Simulation summary

Q: What does GGA-PBEsol give for Ge3 Sn1 (space group P-3m1, #164) (remark: without LO-TO splitting)?
A: The highest phonon wavenumber at q = 0 (without LO–TO splitting) is 270 cm-1.

Q: What does GGA-PBEsol give for carborundum (space group P3m1, #156)?
A: The ΔEf is 0.45 eV atom⁻¹.
Experiment gives SiC (β, cubic, F-43m) a formation enthalpy of -65.3 kJ/mol (298 K).

Task: estimate the rVV10 result for S1 Se1 Sn2 (space group Amm2, #38) (remark: doubtful).
Answer: harmonic mean of the directional hole effective masses 0.135 m₀

Q: What does optB88-vdW give for Co1 Rh2 (space group Fm-3m, #225) (remark: doubtful: it includes the strain energy of another functional's geometry)?
A: The ΔEf is 0.50 eV atom⁻¹.

Q: What does rev-vdW-DF2 give for Sn2Ge2Se3Te (space group Pm) (-0.8% uniaxial strain along [010])?
A: The strain-induced change in total energy is 0.321 meV per atom and the uniaxial tensile stress (negative in compression) is -0.407 GPa.

Q: What does GGA-PBEsol give for C7 Ta6 Zr1 (space group R-3m, #166) (uniaxially strained by +2% along [0001])?
A: The theoretical bandgap energy is 0.00 eV.

Task: estimate the GGA-PBE result for Al1 B4 Nb1 (space group Pmmm, #47).
Answer: lowest ω_opt(Γ) (< 0 if imaginary) 174.6 cm-1

Q: What does r²SCAN give for copper antimony disulphide (space group R3m, #160) (P = 2 GPa)?
A: The lattice parameter a is 3.655 Å, the c is 21.88 Å, the calculated density is 4.909 g/cm^3, the mean nearest-neighbour (NN) spacing is 2.336 Å, the distance from antimony to the closest atom in its first coordination shell is 2.709 Å and the distance from antimony to the furthest atom in its first coordination sphere is 2.745 Å.
In the lab, CuSbS2 (orthorhombic, Pnma) at ambient pressure shows a density of 4.98 g/cm³.

Q: What does GGA-PBEsol give for Co1 Pt1 Si2 (space group Pm, #6) (P = 12 GPa)?
A: The electronic DOS in a window of about ±0.4 eV centered on the Fermi energy is 0.236 states/eV per atom.

Q: What does HSE06 give for a free-standing 2D crystal of As1 Br1 Zr1 (biaxial strain ε∥ = +1%)?
A: The theoretical bandgap energy is 2.61 eV.

Q: What does r2SCAN+D3(BJ)-ATM give for C2 Si1 Ti1 (space group R3m, #160) (uniaxially strained by +0.8% along [0001])?
A: The theoretical bandgap energy is 1.53 eV.

Q: What does HSE06@PBE give for Al2 Ga4 P3 Sb3 (space group P-4m2, #115) (uniaxially strained by +2.4% along [110])?
A: The theoretical bandgap energy is 0.77 eV.

Task: estimate the GGA-PBE result for colquiriite-type LiCaVF6.
Answer: V/N 12.9 Å^3/atom

Q: What does MS2 give for Al2 B1 In1 Sb4 (space group P3m1, #156)?
A: The theoretical bandgap energy is 0.00 eV.

Q: What does PET-OMat-S (machine-learned potential) give for Ga5Al3N8 (space group Cm) (-1% uniaxial strain along [001])?
A: The strain-induced change in total energy is 0.905 meV per atom and the uniaxial tensile stress (negative in compression) is -2.573 GPa.

Task: estimate the GGA-PBE result for Ga3 In5 O12 (space group P1, #1).
Answer: distance from indium to the furthest atom in its first coordination sphere 2.437 Å

Task: estimate the GGA-PBEsol result for Ge7Sn (space group Cm).
Answer: lattice parameter a 15.17 Å, lattice constant b 4.083 Å, c 7.068 Å, calculated density 5.371 g/cm^3, mean nearest-neighbour (NN) spacing 2.480 Å and conventional unit-cell parameter β 117.7 degrees

Task: estimate the LDA (VWN) result for cubic europium titanium oxide.
Answer: highest spin magnetic moment among all atomic sites 6.614 μ_B

Task: estimate the PET-OMAD-S (machine-learned potential) result for PdCo2Si6 (space group P-3m1) (-1.5% biaxial strain in the (10-10) plane).
Answer: strain-induced change in total energy 4.462 meV per atom and average in-plane normal stress (+ tensile, − compressive) -3.398 GPa

Task: estimate the GGA-PBEsol result for Pd2Co3 (space group R-3m).
Answer: theoretical bandgap energy 0.00 eV

Task: estimate the GGA-PBEsol result for Co1 O5 Sr1 Y2 (space group Immm, #71) (biaxially strained by +1.2% in the (001) plane).
Answer: V/N 13.0 Å^3/atom

Task: estimate the GGA-PBE result for Li1 Na1 S2 (space group P-6m2, #187).
Answer: harmonic mean of the directional hole effective masses 1.487 m₀

Task: estimate the PBEsol+D3(BJ) result for Lu2SiGe (space group Pmn21).
Answer: electronic DOS in a window of about ±0.2 eV centered on the Fermi energy 0.395 states/eV per atom

Task: estimate the rev-vdW-DF2 result for 2H-MoTe2 (space group P63/mmc) (-1.5% biaxial strain in the (0001) plane).
Answer: V/N 24.8 Å^3/atom
Measurements on unstrained MoTe2 (P63/mmc) find a volume of 24.96 Å³/atom (diffraction).

Task: estimate the MACE-MPA-0 (machine-learned potential) result for NiFe (space group R-3m) (+1% uniaxial strain along [11-20]).
Answer: V/N 11.5 Å^3/atom
In experiments on unstrained NiFe (P4/mmm), the volume is 11.49 Å³/atom (diffraction).

Q: What does HSE06@PBE give for a free-standing 2D crystal of molybdenum(IV) selenide (biaxial strain ε∥ = +0.75%)?
A: The electron affinity (EA) is 3.66 eV.

Task: estimate the HSE06@PBE result for Ga4PAsSb2 (space group I-4).
Answer: theoretical bandgap energy 1.45 eV

Q: What does HSEsol give for Mo1 O8 Ta2 V1 (space group Cm, #8) (biaxially strained by -1% in the (001) plane)?
A: The magnetic moment per atom is 0.25 Bohr magnetons per atom.

Task: estimate the rigid-ion Morse (force field) result for cubic strontium titanium oxide (space group Pm-3m, #221) (biaxially strained by +2% in the (111) plane).
Answer: strain-induced change in total energy 10.86 meV per atom and average in-plane normal stress (+ tensile, − compressive) 6.960 GPa

Q: What does GGA-PBE give for Hf1 Nb1 O4 (space group Cmmm, #65)?
A: The electronic DOS in a window of about ±0.2 eV centered on the Fermi energy is 0.489 states/eV per atom, the G_Hill is 88.48 GPa, the Young's modulus E in the Hill approximation is 233.6 GPa, the Poisson's ratio νH in the Hill approximation is 0.320, the isotropic aggregate VP is 6.704 km/s and the transverse wave speed cT in a polycrystalline solid is 3.449 km/s.

Q: What does GGA-PBEsol give for Al1 As4 In3 (space group P-43m, #215) (remark: without LO-TO splitting)?
A: The highest phonon wavenumber at q = 0 (without LO–TO splitting) is 328 cm-1.

Task: estimate the LDA result for diarsenic pentoxide (space group Fdd2, #43) (biaxially strained by -2.4% in the (100) plane).
Answer: V/N 13.7 Å^3/atom
When unstrained As2O5 (P212121) is measured, the volume is 12.07 Å³/atom (diffraction).